Calculations on Pr2BiN (#129) with r2SCAN+rVV10 yield an E_form of -1.40 eV/atom.
With HSE06 hybrid DFT, we obtain for TlSbP2Se6 (P21) a calculated direct gap Eg^dir of 2.13 eV. Measurements on it find a band gap of 1.68 eV (powder, diffuse reflectance).
With HSE06 hybrid DFT, we obtain for CdSc2S4 (Fd-3m) a total magnetic moment per atom of 0.00 Bohr magnetons per atom.
With r2SCAN, from the Fermi surface, we obtain for Mn2FeNi2 (#139) a mean plasma frequency of 4.25 eV.